r²SCAN gives PbCl2-type CaF<sub>2</sub> (-3% [010] uniaxial strain, lateral dimensions fixed) a calculated band-gap energy of 8.69 eV. When unstrained CaF2 (fluorite, Fm-3m) is measured, the band gap is 12.0 eV.
WC gives CdO (F-43m) (+1.5% biaxial strain in the (001) plane) a volume per atom of 16.1 A^3/atom. In experiments on unstrained CdO (Fm-3m), the volume is 12.95 Å³/atom (diffraction).